Calculated properties

| Compound | Symmetry | System | experimental value | Theory | Remark | Result |
|---|---|---|---|---|---|---|
| HfAl7 | No. 225 | using the HfGa7 cell parameters | - | r2SCAN+SOC | - | density of electronic states g(E) within roughly 0.2 eV on either side of the Fermi level 0.513 states/eV per atom |
| TaMo2 | No. 123 | - | - | HSE06 hybrid DFT | - | density of electronic states g(E) within roughly 0.2 eV on either side of the Fermi level 0.377 states/eV per atom |
| FeCu2In4 | No. 139 | - | - | HSE06 hybrid DFT | not the ground state | density of electronic states g(E) within roughly 0.2 eV on either side of the Fermi level 0.310 states/eV per atom; spin polarization near the Fermi level -7.02 %; maximum atom-resolved spin moment 2.773 μB |
| FeRhSi2 | No. 123 | - | - | r2SCAN meta-GGA | - | density of electronic states g(E) within roughly 0.2 eV on either side of the Fermi level 0.386 states/eV per atom; average band velocity magnitude at EF 4.609 10⁵ m/s; spin polarization near the Fermi level 48.74 %; maximum atom-resolved spin moment 1.335 μB |
| MgPt6Al | No. 123 | - | - | r2SCAN meta-GGA | - | density of electronic states g(E) within roughly 0.2 eV on either side of the Fermi level 0.683 states/eV per atom |
| A15 V3Au | - | +2.4% biaxial strain parallel to (001), zero out-of-plane strain | - | r2SCAN+SOC | doubtful: the average over energy may be far from the value at the Fermi level itself, and can even change the other way | density of electronic states g(E) within roughly 0.2 eV on either side of the Fermi level 1.662 states/eV per atom |
| Ta3MoSnP3 | No. 38 | - | - | r2SCAN-L | - | density of electronic states g(E) within roughly 0.2 eV on either side of the Fermi level 0.434 states/eV per atom |
| AuPdSn | No. 129 | using the AuInSn cell parameters | - | DFT-LDA | doubtful: a control may not isolate what it is meant to, or may not be quite as described | density of electronic states g(E) within roughly 0.2 eV on either side of the Fermi level 0.662 states/eV per atom |
| CoAuIn3 | No. 156 | 6 GPa | - | DFT (PBEsol) | - | density of electronic states g(E) within roughly 0.2 eV on either side of the Fermi level 0.323 states/eV per atom; isotropically averaged Drude plasma energy 4.349 eV; free-carrier plasma energy in the ab plane 4.786 eV; unscreened plasma frequency along c 3.305 eV; directionally averaged resistivity–mean free path product 18.50 10⁻¹⁶ Ω m²; bulk resistivity × MFP, basal plane 15.47 10⁻¹⁶ Ω m² |
| ScInBiO2 | I4mm | +1.2% biaxial strain in the (001) plane | - | DFT (PBEsol) | - | density of electronic states g(E) within roughly 0.2 eV on either side of the Fermi level 0.228 states/eV per atom; total energy per atom referenced to zero strain 2.962 meV/atom; mean in-plane stress σ∥ (positive = tensile) 2.172 GPa |
| ZrTaB4 | No. 71 | - | - | HSE06 hybrid DFT | - | density of electronic states g(E) within roughly 0.2 eV on either side of the Fermi level 0.213 states/eV per atom |
| Sc2AgAl | No. 123 | - | - | LAK | - | density of electronic states g(E) within roughly 0.2 eV on either side of the Fermi level 0.562 states/eV per atom; average band velocity magnitude at EF 3.781 10⁵ m/s |
| Ir2CuPt | No. 225 | - | - | DFT (PBEsol) | - | density of electronic states g(E) within roughly 0.2 eV on either side of the Fermi level 1.185 states/eV per atom; average band velocity magnitude at EF 2.411 10⁵ m/s |
| MnCo2Sn | Fm-3m | +1.5% biaxial strain in the (001) plane | unstrained MnCo2Sn (L2_1, Fm-3m): ordered moment 3.6 μB (for Mn) | r2SCAN meta-GGA | - | density of electronic states g(E) within roughly 0.2 eV on either side of the Fermi level 0.475 states/eV per atom; average band velocity magnitude at EF 4.579 10⁵ m/s; spin polarization near the Fermi level 8.19 %; maximum atom-resolved spin moment 3.494 μB; total energy per atom referenced to zero strain 4.258 meV/atom; mean in-plane stress σ∥ (positive = tensile) 3.446 GPa |
| Fe3Ge | No. 225 | +2.4% uniaxial strain parallel to [111] | unstrained Fe3Ge (Pm-3m): ordered moment 2.2 μB (for Fe, by magnetisation measurements) | WC | - | density of electronic states g(E) within roughly 0.2 eV on either side of the Fermi level 0.846 states/eV per atom; average band velocity magnitude at EF 3.347 10⁵ m/s; spin polarization near the Fermi level -29.98 %; maximum atom-resolved spin moment 2.537 μB |
| AgGaTe2 | No. 160 | - | - | DFT (PBEsol) | - | density of electronic states g(E) within roughly 0.2 eV on either side of the Fermi level 0.253 states/eV per atom; average band velocity magnitude at EF 3.607 10⁵ m/s |
| ScGe | No. 63 | +1.6% biaxial strain parallel to (001), zero out-of-plane strain | - | DFT (PBEsol) | - | density of electronic states g(E) within roughly 0.2 eV on either side of the Fermi level 0.507 states/eV per atom; average band velocity magnitude at EF 4.444 10⁵ m/s; total energy per atom referenced to zero strain 6.887 meV/atom; mean in-plane stress σ∥ (positive = tensile) 3.506 GPa |
| Ni3Co2Cu | No. 164 | - | - | DFT-LDA | - | density of electronic states g(E) within roughly 0.2 eV on either side of the Fermi level 1.780 states/eV per atom; spin polarization near the Fermi level -82.37 %; maximum atom-resolved spin moment 1.669 μB |
| BaAsF | Cmcm | +1% biaxial strain in the (001) plane | - | r2SCAN meta-GGA | doubtful | density of electronic states g(E) within roughly 0.2 eV on either side of the Fermi level 0.165 states/eV per atom |
| Al3Rh2 | No. 164 | - | - | optB88-vdW | - | density of electronic states g(E) within roughly 0.2 eV on either side of the Fermi level 0.567 states/eV per atom |
| Mg3Pd4In2 | P-3m1 | on the lattice of Mg3Pd4Al2 | - | r2SCAN meta-GGA | - | density of electronic states g(E) within roughly 0.2 eV on either side of the Fermi level 0.316 states/eV per atom |
| Ta4VN5 | No. 187 | - | - | r2SCAN+SOC | - | density of electronic states g(E) within roughly 0.2 eV on either side of the Fermi level 0.041 states/eV per atom |
| Ti3MoIr2 | No. 65 | biaxially strained by +0.5% in the (001) plane | - | r2SCAN meta-GGA | - | density of electronic states g(E) within roughly 0.2 eV on either side of the Fermi level 0.347 states/eV per atom; total energy per atom referenced to zero strain 0.781 meV/atom; mean in-plane stress σ∥ (positive = tensile) 1.928 GPa |
| Sc2CrN3 | No. 139 | using the Sc2TiN3 cell parameters | - | r2SCAN+rVV10 | - | density of electronic states g(E) within roughly 0.2 eV on either side of the Fermi level 0.059 states/eV per atom; spin polarization near the Fermi level 72.86 %; maximum atom-resolved spin moment 2.818 μB |
| Nb2Pt3 | No. 139 | - | - | r2SCAN meta-GGA | - | density of electronic states g(E) within roughly 0.2 eV on either side of the Fermi level 0.899 states/eV per atom |
| fcc Au | - | - | plasma energy 9.1 eV (Drude plasma energy) | GAM | - | density of electronic states g(E) within roughly 0.2 eV on either side of the Fermi level 0.284 states/eV per atom; average band velocity magnitude at EF 13.79 10⁵ m/s; isotropically averaged Drude plasma energy 8.739 eV; directionally averaged resistivity–mean free path product 8.985 10⁻¹⁶ Ω m² |
| Y4AgAl3 | Pmmm | - | - | HSE06 hybrid DFT | - | density of electronic states g(E) within roughly 0.2 eV on either side of the Fermi level 0.439 states/eV per atom |
| PtNi2Ga | No. 119 | - | - | DFT-LDA | - | density of electronic states g(E) within roughly 0.2 eV on either side of the Fermi level 1.186 states/eV per atom; average band velocity magnitude at EF 2.296 10⁵ m/s; maximum atom-resolved spin moment 0.000 μB |
| Nb4C2SeSTe2 | No. 8 | +1.5% biaxial strain parallel to (100), zero out-of-plane strain | - | r2SCAN+D3(BJ) | - | density of electronic states g(E) within roughly 0.2 eV on either side of the Fermi level 0.182 states/eV per atom; total energy per atom referenced to zero strain 7.207 meV/atom; mean in-plane stress σ∥ (positive = tensile) 4.192 GPa |
| IrSe2 | P42/mnm | - | - | HSE06 hybrid DFT | - | density of electronic states g(E) within roughly 0.2 eV on either side of the Fermi level 0.868 states/eV per atom |
| SrPt3Si2 | P6/mmm | on the lattice of SrPt3Ga2 | - | HSEsol+SOC | - | density of electronic states g(E) within roughly 0.2 eV on either side of the Fermi level 0.371 states/eV per atom |
| L12 CrPt3 | Pm-3m | +0.75% biaxial strain in the (001) plane | unstrained CrPt3 (Pm-3m): ordered moment 2.22 μB (for Cr, 300 K, ordered alloy) | DFT-LDA | - | density of electronic states g(E) within roughly 0.2 eV on either side of the Fermi level 1.167 states/eV per atom; average band velocity magnitude at EF 3.006 10⁵ m/s; spin polarization near the Fermi level 59.11 %; maximum atom-resolved spin moment 2.667 μB; total energy per atom referenced to zero strain 1.909 meV/atom; mean in-plane stress σ∥ (positive = tensile) 2.728 GPa |